Computed values

At the LDA level, ZrTiGe2 (space group Amm2) (-2% biaxial strain in the (001) plane) shows a density of states within about 0.2 eV of the Fermi level of 0.386 states/eV per atom, an energy relative to the unstrained cell of 12.59 meV/atom and a mean in-plane stress, positive in tension of -6.013 GPa.

According to AM05, tetragonal AgHf2 (space group I4/mmm) (+1.5% biaxial strain in the (001) plane) has a density of states within about 0.2 eV of the Fermi level of 0.409 states/eV per atom, a mean Fermi velocity of 4.516 10⁵ m/s, an energy relative to the unstrained cell of 3.952 meV/atom and a mean in-plane stress, positive in tension of 2.043 GPa.

At the PBEsol level, monoclinic Ni2TiCoGe4 (space group Pm) shows a density of states within about 0.2 eV of the Fermi level of 0.571 states/eV per atom.

At the rSCAN level, monoclinic NiRu2HfSi4 (space group Pm) (+1% uniaxial strain along [001]) shows a density of states within about 0.2 eV of the Fermi level of 0.303 states/eV per atom.

According to PBEsol, monoclinic NbFeO2S2 (space group Pm) (at 8 GPa) has a density of states within about 0.2 eV of the Fermi level of 0.459 states/eV per atom, a spin polarisation near the Fermi level of 13.39 % and a largest spin moment on one atom of 0.489 μB.

According to LDA, L12 TiZn3 (space group Pm-3m) has a density of states within about 0.2 eV of the Fermi level of 0.749 states/eV per atom and a mean Fermi velocity of 3.677 10⁵ m/s.

At the PBEsol level, hexagonal V2ScN2Br (space group P-6m2) shows a density of states within about 0.2 eV of the Fermi level of 0.688 states/eV per atom, a shear modulus (Hill average) of 69.93 GPa, a Young's modulus (Hill average) of 183.7 GPa, an elastic constant C11 of 288.5 GPa, an elastic constant C12 of 60.07 GPa and an elastic constant C13 of 99.46 GPa.

According to LDA+SOC, cubic Cd2C (space group Fm-3m) has a density of states within about 0.2 eV of the Fermi level of 0.132 states/eV per atom.

Measurements on ZnMn3C (Pm-3m) find an ordered moment of 1.3 μB (powder, for Mn, 295 K, neutron diffraction). At the RPBE level, antiperovskite ZnMn3C shows a density of states within about 0.2 eV of the Fermi level of 0.600 states/eV per atom, a spin polarisation near the Fermi level of -37.80 % and a largest spin moment on one atom of 2.315 μB.

According to r2SCAN+rVV10, tetragonal SnHgMg6 (space group P4/mmm) has a density of states within about 0.2 eV of the Fermi level of 0.381 states/eV per atom.

At the PW91 level, orthorhombic GaAgOS (space group Pmm2) (-3.6% biaxial strain in the (010) plane, other dimensions held) shows a density of states within about 0.2 eV of the Fermi level of 0.119 states/eV per atom, an energy relative to the unstrained cell of 29.94 meV/atom and a mean in-plane stress, positive in tension of -8.072 GPa.

At the AM05 level, D022 niobium trialuminide (+2.25% shear strain between [110] and [001]) shows a density of states within about 0.2 eV of the Fermi level of 0.134 states/eV per atom, an energy relative to the unstrained cell of 2.808 meV/atom and a shear stress of 2.573 GPa.

At the PW91 level, LaCo2Si (space group R-3m) shows a density of states within about 0.2 eV of the Fermi level of 0.890 states/eV per atom and a mean Fermi velocity of 2.490 10⁵ m/s.

At the PW91 level, ZrSi2-type hafnium digermanide (+3% shear strain between [010] and [001]) shows a density of states within about 0.2 eV of the Fermi level of 0.243 states/eV per atom.

According to LDA, orthorhombic InPd2Ge (space group Pmn2_1) has a density of states within about 0.2 eV of the Fermi level of 0.320 states/eV per atom.

According to r2SCAN, orthorhombic W3GeSi5 (space group Fmm2) (-1% uniaxial strain along [001]) (remark: doubtful) has a density of states within about 0.2 eV of the Fermi level of 0.071 states/eV per atom.

At the SCAN level, tetragonal As2OTe2 (space group P4/nmm) (at 2 GPa) (remark: doubtful) shows a density of states within about 0.2 eV of the Fermi level of 0.127 states/eV per atom.

At the r2SCAN level, tetragonal PtNi6Mn (space group P4/mmm) shows a density of states within about 0.2 eV of the Fermi level of 1.478 states/eV per atom, a spin polarisation near the Fermi level of 39.58 % and a largest spin moment on one atom of 3.736 μB.

At the PBEsol level, HfTiNbVN4 (space group P2/m) (on the lattice of HfTiTaNbN4) shows a density of states within about 0.2 eV of the Fermi level of 0.479 states/eV per atom, a spin polarisation near the Fermi level of 3.29 % and a largest spin moment on one atom of 0.871 μB.

According to SCAN, rhombohedral Pb3Sn2Si3 (space group R3m) has a density of states within about 0.2 eV of the Fermi level of 0.106 states/eV per atom.

According to PBEsol, YSc2N3 (space group P-3m1) (-1.5% biaxial strain in the (0001) plane) has a density of states within about 0.2 eV of the Fermi level of 0.033 states/eV per atom, an energy relative to the unstrained cell of 7.847 meV/atom and a mean in-plane stress, positive in tension of -6.860 GPa.

At the LDA level, a sheet of W2Mo2STe7 shows a density of states within about 0.2 eV of the Fermi level of 0.269 states/eV per atom.

At the PBE level, tetragonal Cu2Ni (space group I4/mmm) (on the lattice of PtCu2) (remark: doubtful) shows a density of states within about 0.2 eV of the Fermi level of 0.664 states/eV per atom.

According to PBE, hexagonal Al3InC3 (space group P-6m2) (+0.75% uniaxial strain along [1-100]) has a density of states within about 0.2 eV of the Fermi level of 0.278 states/eV per atom, an energy relative to the unstrained cell of 0.315 meV/atom and a uniaxial stress, positive in tension of 1.087 GPa.

According to BLYP, rhombohedral W2ZnMgO6 (space group R3) has a density of states within about 0.2 eV of the Fermi level of 0.590 states/eV per atom.

According to LDA, cubic ruthenium metal (space group Fm-3m) has a density of states within about 0.2 eV of the Fermi level of 1.027 states/eV per atom and a mean Fermi velocity of 7.089 10⁵ m/s.

At the LDA level, hexagonal FeCuP (space group P-62m) shows a density of states within about 0.2 eV of the Fermi level of 0.574 states/eV per atom, a spin polarisation near the Fermi level of -5.11 % and a largest spin moment on one atom of 1.837 μB.

At the PW91 level, tetragonal RuW (space group P4/mmm) (on the lattice of NbRu) shows a density of states within about 0.2 eV of the Fermi level of 1.394 states/eV per atom and a mean Fermi velocity of 3.983 10⁵ m/s.

According to PBEsol, a two-dimensional crystal of CuSnO2 (remark: doubtful) has a density of states within about 0.2 eV of the Fermi level of 0.255 states/eV per atom.

At the revPBE level, SnPbGe2 (space group Pmm2) shows a density of states within about 0.2 eV of the Fermi level of 0.476 states/eV per atom and a mean Fermi velocity of 9.135 10⁵ m/s.

According to LDA (VWN), LuRu5 (space group P6/mmm) has a density of states within about 0.2 eV of the Fermi level of 1.915 states/eV per atom and a largest spin moment on one atom of 0.000 μB.

According to PBEsol, ZrMoP2 (space group Imm2) has a density of states within about 0.2 eV of the Fermi level of 0.283 states/eV per atom and a mean Fermi velocity of 2.676 10⁵ m/s.